With r²SCAN+U, we obtain for MgFeMo₂O₈ in C2/c, #15 a largest local moment of 3.41 μ_B, a net magnetization of 0.00 T and an E(lowest non-FM order) − E(FM) of -4 meV per magnetic atom. With DFT-HSE06, we obtain for BaZnOS in Cmcm, #63 a net magnetization of 0.0 μ_B/atom. Calculations on Hg₃O in P3₁21, #152 with r²SCAN+rVV10 yield a ρ_calc of 12.84 g cm⁻³ and a cohesive energy of 1.47 eV atom⁻¹. With DFT-r2SCAN, we obtain for Na₂WReO₆ in Fm3̄m, #225 a ρ_calc of 7.35 g cm⁻³, a decomposition energy (negative if stable) of 38 meV atom⁻¹, a cohesive energy of 5.56 eV atom⁻¹ and a N(EF) of 0.09 per eV per atom. Calculations on ordered Rb₀.₅K₀.₅O in P6̄2m, #189 with DFT-r2SCAN yield a net magnetization of 0.0 μ_B/atom. With DFT-r2SCAN, we obtain for antifluorite Rb2O in Fm-3m an atomic volume of 26 Å³ per atom. Measurements on it find a volume of 25.52 Å³/atom (diffraction). With DFT-r2SCAN, we obtain for Zr₂MnH₆ in I4/mmm, #139 a net magnetization of 0.0 μ_B/atom. With DFT-r2SCAN, we obtain for Rb3NiO3 in Imm2 a largest local moment of 1.67 μ_B, a net magnetization of 0.00 T and an E(lowest non-FM order) − E(FM) of -4 meV per magnetic atom. With DFT-r2SCAN, we obtain for FeSb₂ in Pnnm, #58 (nonmagnetic calculation) an atomic volume of 20 Å³ per atom. In experiments on FeSb2 (Pnnm), the volume is 20.32 Å³/atom (diffraction). With DFT-r2SCAN, we obtain for CoMnN2 in Pna21 a largest local moment of 2.34 μ_B, a net magnetization of 0.00 T and a magnitude of the spin polarisation of the Fermi-level density of states of 100 %. With r²SCAN+U, we obtain for Li₃Cr₂O₅ in C2/m, #12 a calculated bandgap energy of 0.0 eV. Calculations on Li₂C₂O₄ in P1̄, #2 with G0W0@r²SCAN yield a calculated smallest vertical QP gap minus fundamental QP gap (G₀W₀ without e–h interaction) of 0.27 eV. With r²SCAN+U, we obtain for MoOF₂ in Imma, #74 a largest local moment of 1.21 μ_B, a net magnetization of 0.36 T and an E(lowest non-FM order) − E(FM) of 7 meV per magnetic atom. With DFT-r2SCAN, we obtain for Nb6PtAu in Pm-3 a net magnetization of 0.0 μ_B/atom. With r²SCAN+U+rVV10, we obtain for Mn₂GeO₄ in Pbam, #55 a net magnetization of 0.0 μ_B/atom. Calculations on AgHgSI in P2₁2₁2₁, #19 with r²SCAN+D3 yield a net magnetization of 0.0 μ_B/atom. With r²SCAN+rVV10, we obtain for Na2ZnAc2S5 in P63mc a net magnetization of 0.0 μ_B/atom. With r²SCAN+rVV10, we obtain for Na₂CdSe₂ in Ibam, #72 a K0 of 27 GPa. Calculations on Li₃ZnScS₄ in Pm, #6 with DFT-PBEsol yield a calculated direct gap Eg^dir of 1.05 eV. Calculations on Tl₂CO₃ in R32, #155 with DFT-HSE06 yield a calculated direct gap Eg^dir of 4.08 eV. Calculations on Tl₃La₂Br₁₂Cl₃ in R32, #155 with r²SCAN+rVV10 yield an atomic volume of 60 Å³ per atom. Calculations on AgLaO₂ in R3̄m, #166 with DFT-r2SCAN yield a formation energy per atom of -2.4 eV atom⁻¹. Calculations on ScOs₂Ga in Fm3̄m, #225 with DFT-PBE yield a net magnetization of 0.0 μ_B/atom. Calculations on NiAs-type PtPb with DFT-r2SCAN yield a shear modulus of 34 GPa and a Young modulus of 92 GPa. With DFT-r2SCAN, we obtain for Si₇P₃H₁₃ in P1, #1 a ρ_calc of 1.12 g cm⁻³, a decomposition energy (negative if stable) of 27 meV atom⁻¹ and a cohesive energy of 3.20 eV atom⁻¹. Calculations on HfSeS in P2₁/m, #11 with r²SCAN+rVV10 yield a net magnetization of 0.0 μ_B/atom. Calculations on Cu₂WO₄ in Fmm2, #42 with DFT-r2SCAN yield an atomic volume of 13 Å³ per atom. When Cu2WO4 (P1) is measured, the volume is 12.58 Å³/atom (diffraction). Calculations on ordered K₀.₅Li₀.₅PO₃ in C2, #5 with DFT-r2SCAN yield an atomic volume of 14 Å³ per atom. Experimentally, K0.5Li0.5PO3 (P21/c) has a volume of 13.83 Å³/atom (diffraction). With DFT-r2SCAN, we obtain for Tc2MnSn in Fm-3m an atomic volume of 15 Å³ per atom. With PBEsol+DMFT at 600 K, we obtain for Fe₂GeN₃ in Cmc2₁, #36 (double counting: following, kelvin: 600) a DMFT magnetic-ion character of the band-edge states (lesser of the two edge values, 0 if there is no gap or a broad band defines it) of 0.0 %. Calculations on SrBe₉O₁₀ in P3, #143 with DFT-r2SCAN yield a net magnetization of 0.0 μ_B/atom. Calculations on Ba₂NF in I4₁/amd, #141 with DFT-r2SCAN yield a ρ_calc of 5.52 g cm⁻³, a decomposition energy (negative if stable) of 42 meV atom⁻¹ and a cohesive energy of 4.36 eV atom⁻¹.